DFT results

HLE17 predicts that CoBi₂O₆ (space group P3̄1m) (+0.8% uniaxial strain along [0001]) has an electronic DOS in a window of about ±0.2 eV centered on the Fermi energy of 0.172 states/eV per atom, a near-EF spin polarization of -95.49 % and a largest atomic spin magnetic moment of 2.666 Bohr magnetons.
PBEsol+SOC predicts that TiNi₃Zn₂ (space group P4/mmm) has a calculated energy gap of 0.0 eV.
hybrid DFT (HSE06) predicts that AgGeP₂ (space group I4̄2d) has a ΔEf of 0.1 eV atom⁻¹.
r2SCAN+D3(BJ) predicts that Te₂As₂Se (space group R3̄m) (remark: without LO-TO splitting) has a maximum zone-center phonon frequency (no LO-TO splitting) of 226 cm-1.
hybrid DFT (HSE06) gives K3Li2I5 (space group Imm2) a calculated smallest direct gap of 4.772 eV.
HISS predicts that Sb3GaS4Te2 (space group Cm) (on the lattice of In3GaS4Te2) (remark: doubtful) has a calculated smallest direct gap of 0.472 eV.
DFT-PBEsol gives Ba₃SrCl₈ (space group Pm3̄m) an average volume per atom of 30 Å³ per atom.
DFT (LDA) predicts that CaMgAsCl (space group R3̄m) (remark: doubtful: it relaxed to a cell whose proportions differ from the given one's by over 8%) has a lowest optical phonon frequency at Γ (imaginary shown as negative) of 87.44 cm-1.
r2SCAN0 predicts that ZrHf2SSe5 (space group P3m1) (-1.5% uniaxial strain along [11-20]) has a calculated energy gap of 1.8 eV.
Measurements on WTe2 (Pmn21) find a band gap of 0.07 eV (nanostructure, 1 layer, micro-focus laser ARPES at 30-40 K). DD-r2SCANH+SOC gives WTe₂ (space group R3m) a calculated energy gap of 1.0 eV.
DFT (LDA) predicts that OsHCl₆ (space group C2/m) (at 2 GPa) (remark: doubtful: the gap is so narrow that the bands may be crossed or inverted) has a calculated energy gap of 0.1 eV.
DFT (r2SCAN) gives CdPbF₆ (space group R3̄) (on the lattice of ZnPbF6) a calculated smallest direct gap of 3.125 eV.
optB88-vdW predicts that ScGaAl₂N₄ (space group P4mm) (at 4 GPa) has a calculated energy gap of 0.8 eV.
DFT-PBEsol gives Ca2IrO3 (space group Immm) a ΔEf of -2.1 eV atom⁻¹.
DFT (r2SCAN) gives V5Cr (space group P4/mmm) (on the lattice of Ta5Cr) (remark: doubtful) a net magnetic moment μ of 0.3 μ_B/atom.
DFT (LDA) gives Sr2P2O7 (space group C2/m) (remark: doubtful: it includes the strain energy of another functional's geometry) a ΔEf of -3.1 eV atom⁻¹.
DFT-PBEsol gives Cu₄ZnGe₂ (space group P4/mmm) (remark: without LO-TO splitting) a maximum zone-center phonon frequency (no LO-TO splitting) of 253 cm-1.
DFT (r2SCAN) predicts that Ga₅AlSb₆ (space group P31m) has a ΔEf of -0.2 eV atom⁻¹.
rVV10 gives Zr₂PtS₂Se₄ (space group P3m1) a lowest optical phonon frequency at Γ (imaginary shown as negative) of 24.13 cm-1.
DD-r2SCANH gives RbNaPH (space group P3m1) (on the lattice of KNaPH) a calculated smallest direct gap of 3.078 eV.
DFT (r2SCAN) predicts that HfAuAl (space group P6₃/mmc) has a ΔEf of -0.6 eV atom⁻¹.
DFT (r2SCAN) gives LiBa₄AuC₂O₁₀ (space group I4̄2m) a ΔEf of -2.3 eV atom⁻¹.
DFT (r2SCAN) gives In₅NAs₃Sb (space group R3m) (at 1 GPa) an electronic DOS in a window of about ±0.2 eV centered on the Fermi energy of 0.083 states/eV per atom.
DFT (r2SCAN) gives CaNiF₆ (space group R3̄) (+1.5% uniaxial strain along [1-100]) a cell parameter along the c axis of 13.94 angstrom, a density of 3.434 g cm⁻³, a ⟨dNN⟩ of 1.837 angstrom, a shortest Ni nearest-neighbour distance of 1.772 angstrom, a largest Ni–ligand distance in the first coordination shell of 1.773 angstrom and a mean transverse strain ε_trans of -0.419 %.
rSCAN gives Ta₂Nb₂AsN₃ (space group Pmm2) (+1.6% biaxial strain in the (001) plane) a calculated energy gap of 0.2 eV.
mBEEF predicts that ScAl₂CNO (space group R3̄m) has a hole effective mass mh* harmonically averaged over directions of 0.438 m₀.
DFT (r2SCAN) predicts that Sc₂Co₃Ir₃B₄ (space group Cmmm) has an electronic DOS in a window of about ±0.4 eV centered on the Fermi energy of 0.455 states/eV per atom and a largest normal-mode wavenumber at the simulation cell's Brillouin-zone center of 815.6 cm-1.
MACE-MPA-0 (machine-learned potential) gives LaPdGe (space group P6₃/mmc) an average volume per atom of 24 Å³ per atom.
hybrid DFT (HSE06) gives MgZn3Hg2S5Se (space group Cm) a cell parameter a of 17.59 angstrom, a b of 3.990 angstrom, a cell parameter along the c axis of 8.003 angstrom, a density of 5.230 g cm⁻³, a ⟨dNN⟩ of 2.418 angstrom and a β (conventional cell) of 103.3 °.
DFT (r2SCAN) gives Na2ScSbSe4 (space group P2/m) (remark: doubtful) a hole effective mass mh* harmonically averaged over directions of 0.361 m₀.
DFT-PBEsol gives Zr₄Ta₄HgAu₃ (space group I4mm) a ΔEf of -0.3 eV atom⁻¹.
PBEsol+SOC gives Sc₂MnNi₂Sn (space group P3̄m1) a net magnetic moment μ of 0.6 μ_B/atom.